First-principles data

monoclinic CsAgAu₂Se₂ (cesium silver gold selenide) in C2/m by DFT-PBEsol -> average volume per atom 30.6 Å3/atom
tetragonal NNbO₂Pb in I4cm by MACE-MPA-0 (machine-learned potential) (remark: doubtful: it relaxed to a cell whose proportions differ from the given one's by over 8%) -> average volume per atom 14.1 Å3/atom
CrB-type HfPt by DFT-r2SCAN -> average volume per atom 18.7 Å3/atom [experiment: HfPt (Pm-3m): volume = 16.85 Å³/atom (diffraction)]
tetragonal HfO₄Si in P4/nbm by SevenNet-0+D3(BJ) (machine-learned potential) -> average volume per atom 9.6 Å3/atom [experiment: HfO4Si (I41/amd): volume = 10.73 Å³/atom (diffraction)]